Simulation summary

Calculations on rhombohedral NaLuP$_{2}$O$_{6}$ (R3, No. 146) with PBEsol yield an effective mass of electrons of 0.98 m_0. With PET-OMAD-S (machine-learned potential), we obtain for SnGe2Si2C (P1) a ΔH$_{f}$ of 0.22 eV atom⁻¹. With HSE06, we obtain for orthorhombic Pt-Rh compound PtRh$_{3}$ (Cmmm, No. 65) (remark: doubtful: it includes the strain energy of another functional's geometry) a ΔH$_{f}$ of 0.00 eV atom⁻¹. Calculations on tetragonal barium indate (P4/mmm, No. 123) with HSE06 yield a volume of 16.4 Å³ per atom. In the lab, Ba2In2O5 (Ima2) shows a volume of 16.97 Å³/atom (diffraction). Calculations on hexagonal Lu-Zr-Zn compound LuZrZn$_{6}$ (P-6m2, No. 187) with PBEsol (remark: doubtful: the cell is unstable against strain in DFT) yield a second-order elastic constant C$_{11}$ of 88.26 GPa, a second-order elastic constant C$_{12}$ of 134.3 GPa, a second-order elastic constant C$_{13}$ of 67.16 GPa, a second-order elastic constant C$_{33}$ of 187.7 GPa and a second-order elastic constant C$_{44}$ of 46.48 GPa. With PBEsol, we obtain for Sr2RuGaO6 (Fm-3m) (remark: not the ground state) a min. optical phonon freq. at Γ (imag. as negative) of -133.3 cm^-1. Calculations on NbV2In3 (C2/m) with rev-vdW-DF2 yield a volume of 17.9 Å³ per atom. Calculations on CaSbO2Cl (P21/m) with LDA yield an orientationally averaged effective hole mass (harmonic average) of 1.095 m_0. With PBEsol, we obtain for kesterite Cu2ZnSnSe4 (I-4) (-3% uniaxial strain along [001], other dimensions held) an energy relative to the unstrained structure of 5.706 meV atom⁻¹ and a uniaxial stress (tension positive) of -2.735 GPa. Calculations on HgMoO4 (C2/c) (+2.4% uniaxial strain along [100]) with HSE06 yield a theoretical smallest valence-to-conduction band gap at the same k-point of 3.638 eV. With PBEsol, we obtain for tetragonal Ba-Mn-Sn compound BaMn$_{2}$Sn$_{2}$ (I4/mmm, No. 139) a D(E) averaged from about 0.2 eV below to about 0.2 eV above E$_{F}$ of 0.409 states/eV per atom and a largest atomic spin magnetic moment of 3.604 Bohr magnetons. With r2SCAN, we obtain for Zr2PdSi2 (Immm) (remark: without LO-TO splitting) a highest optical phonon frequency at Γ of 435 cm^-1. With PET-OMAD-S (machine-learned potential), we obtain for cubic Rh-Ir-Al compound RhIrAl$_{2}$ (Fm-3m, No. 225) (remark: without LO-TO splitting) a highest optical phonon frequency at Γ of 337 cm^-1. Calculations on monoclinic Li$_{2}$GaRhO$_{4}$ (lithium gallium rhodium oxide) (P2/m, No. 10) with r2SCAN yield an effective mass of electrons of 1.06 m_0. Calculations on tetragonal Ca$_{4}$La$_{2}$AlInO$_{2}$ (I4/mmm, No. 139) with MACE-MPA-0 (machine-learned potential) (remark: without LO-TO splitting) yield a highest optical phonon frequency at Γ of 267 cm^-1. With HSE06, we obtain for tetragonal MgBi$_{2}$O$_{6}$ (magnesium bismuth oxide) (P4$_{2}$/mnm, No. 136) (+3% uniaxial strain along [001]) a theoretical smallest valence-to-conduction band gap at the same k-point of 0.841 eV. In experiments on MgBi2O6 (P42/mnm), the optical gap is 1.8 eV (at an unstated temperature, on a degenerate n-type polycrystal). Calculations on LaRh2Ge2 (I4/mmm) with HSE06 yield a theoretical VBM–CBM gap of 0.00 eV. Calculations on CaPtN (P4/mmm) with PBEsol yield a bulk modulus of 115 GPa. Calculations on monoclinic Pb$_{4}$S$_{2}$SeTe (C2/m, No. 12) with PBEsol (remark: doubtful) yield an effective mass of electrons of 0.12 m_0. Calculations on cubic perovskite BaMoO$_{3}$ (-2% uniaxial strain along [111]) with HSE06 (remark: without LO-TO splitting) yield a highest optical phonon frequency at Γ of 559 cm^-1. With r2SCAN, we obtain for cubic K$_{2}$MgZnF$_{6}$ (potassium magnesium zinc fluoride) (Fm-3m, No. 225) a maximum zone-centre vibrational frequency of the computational cell of 526.0 cm^-1 and a formation energy referenced to the Pm-3m phases of KZnF$_{3}$ and KMgF$_{3}$ of 1.213 meV atom⁻¹. Calculations on niobium (-1.5% uniaxial strain along [001]) with PBEsol+DMFT yield a maximum long-time d-shell magnetic moment in the paramagnetic phase of 0.127 Bohr magnetons, a highest instantaneous on-site magnetic moment of the d electrons of 1.744 Bohr magnetons and a quasiparticle mass enhancement factor m*/m$_{b}$ of 1.118. Calculations on HfZrSe10 (Amm2) with r²SCAN+D3(BJ) yield a theoretical VBM–CBM gap of 0.00 eV. With r²SCAN-L, we obtain for tetragonal Zn-Y-Sn compound ZnYSn$_{2}$ (P4/mmm, No. 123) a theoretical VBM–CBM gap of 0.00 eV. With PBEsol, we obtain for monoclinic Nb-Ni-Ru compound Nb$_{8}$Ni$_{3}$Ru (C2/m, No. 12) (-3% biaxial strain in the (001) plane) (remark: without LO-TO splitting) a highest optical phonon frequency at Γ of 278 cm^-1. Calculations on rhombohedral Ca-Pd-Al compound Ca$_{2}$PdAl$_{3}$ (R-3m, No. 166) with PBEsol yield a basal-plane ρλ of 12.07 10⁻¹⁶ Ω m², a ρλ figure of merit for c-axis transport of 13.62 10⁻¹⁶ Ω m², a Poisson's ratio (Hill) of 0.228, a polycrystalline longitudinal sound velocity of 6.035 km s⁻¹, a speed of sound (shear waves, polycrystal) of 3.583 km s⁻¹ and a Debye temperature derived from elastic moduli of 437.2 K. Calculations on trigonal InGaBP$_{3}$ (P3m1, No. 156) (-0.5% biaxial strain in the (0001) plane) with HSE06 yield a theoretical VBM–CBM gap of 0.94 eV. Calculations on tetragonal Pt-Ag-Zn compound Pt$_{2}$Ag$_{2}$Zn (I4/mmm, No. 139) with PBEsol yield a min. optical phonon freq. at Γ (imag. as negative) of 67.01 cm^-1. With r2SCAN, we obtain for tetragonal Cs$_{2}$Na$_{2}$Mg$_{4}$As$_{3}$P (I4mm, No. 107) (at 2 GPa) a unit-cell edge length a of 6.200 Å, a cell length c of 16.58 Å, a mass density of 3.464 g/cc, an average nearest-neighbour interatomic distance of 2.882 Å, a smallest first-neighbour distance of sodium of 3.193 Å and a distance from Na to its farthest first-shell neighbor of 3.220 Å. Calculations on trigonal GaAl$_{2}$PSb$_{2}$ (P3m1, No. 156) with LDA (remark: doubtful: it includes the strain energy of another functional's geometry) yield a ΔH$_{f}$ of -0.17 eV atom⁻¹. With MACE-MPA-0 (machine-learned potential), we obtain for orthorhombic La-Co-Pd compound LaCo$_{3}$Pd$_{2}$ (Cmmm, No. 65) (-1% uniaxial strain along [010]) (remark: without LO-TO splitting) a highest optical phonon frequency at Γ of 237 cm^-1. Calculations on ZrV3 (Fm-3m) with PBEsol yield a min. optical phonon freq. at Γ (imag. as negative) of 120.9 cm^-1.